Calculations on orthorhombic CdBe₂Se₃ in Fdd2 with HSE06 yield a calculated energy gap of 3.4 eV.

With DD-r2SCANH with spin-orbit coupling, we obtain for monoclinic BaBi₂O₄ in C2/m a calculated energy gap of 4.3 eV.

With r2SCAN, we obtain for CaGe4O9 in P321 a calculated energy gap of 4.0 eV.

With G0W0 with spin-orbit coupling, we obtain for Ag2ZnSnTe4 in I-4 a calculated energy gap of 0.7 eV.

Calculations on monoclinic Bi₃AsTe₆ in Pm with HSE06 (remark: without spin-orbit coupling) yield a calculated energy gap of 0.8 eV.

When CuP2 (P21/c) is measured, the band gap is 1.51 eV (optical absorption edge at room temperature). Calculations on monoclinic copper diphosphide in P2₁/c with HSE06+D3 yield a calculated energy gap of 1.4 eV.

Calculations on monoclinic Tm₂Te₄O₁₁ in C2/c with r2SCANh (remark: 4f levels left out) yield a calculated energy gap of 4.6 eV.

With DD-r2SCANH with spin-orbit coupling, we obtain for monoclinic Cu₂ZrSe₃ in C2/m a calculated energy gap of 0.9 eV.

With evGW0, we obtain for orthorhombic MgZn₂S₃ in Cmc2₁ a calculated energy gap of 4.6 eV.

With r2SCAN, we obtain for monoclinic Sr₃Zn₃Al in C2/m a calculated energy gap of 0.0 eV.

Calculations on monoclinic La₂(CN₂)₃ in C2/m with r2SCAN yield a calculated energy gap of 3.0 eV.

Calculations on monoclinic disodium tetrahydrogen orthotellurate in C2/c with HSE06 yield a calculated energy gap of 4.9 eV.

With HSE06, we obtain for tetragonal MgCdZn₂S₄ in I4̄2m a calculated energy gap of 3.3 eV.

With r2SCANh, we obtain for trigonal YTiSbO₆ in P312 a calculated energy gap of 4.4 eV.

In the lab, MgSiO3 (enstatite, Pbca) shows a band gap of 8.8 eV (300 K, normal-incidence specular reflectance). With HSE06, we obtain for high-temperature clinoenstatite (MgSiO3) in C2/c a calculated energy gap of 6.6 eV.

Calculations on orthorhombic SiNCl in Pca2₁ with DD-r2SCANH yield a calculated energy gap of 8.9 eV.

With HSE06, we obtain for orthorhombic Cd₂ZnS₃ in Cmc2₁ a calculated energy gap of 2.5 eV.

With HSE06, we obtain for trigonal BiGeTe₃ in P3̄1m a calculated energy gap of 0.8 eV.

With HSE06, we obtain for tetragonal CaZr₄O₉ in P4/n a calculated energy gap of 5.3 eV.

In experiments on Sb2Si2Te5 (phase not stated), the band gap is 0.62 eV (polycrystal). With r2SCAN+D4, we obtain for trigonal Sb₂Si₂Te₅ in P3̄m1 a calculated energy gap of 0.1 eV.

Calculations on monoclinic Ti₈C₃N₂ in C2/m with r2SCAN yield a calculated energy gap of 0.0 eV.

Calculations on Sr3(BO3)2 in R-3c with an optimally tuned hybrid with spin-orbit coupling yield a calculated energy gap of 7.8 eV.

With r2SCAN, we obtain for orthorhombic Ca₂SnGeN₄ in Pmn2₁ a calculated energy gap of 1.3 eV.

Calculations on monocalcium silicate-walstromite with HSE06 yield a calculated energy gap of 6.6 eV.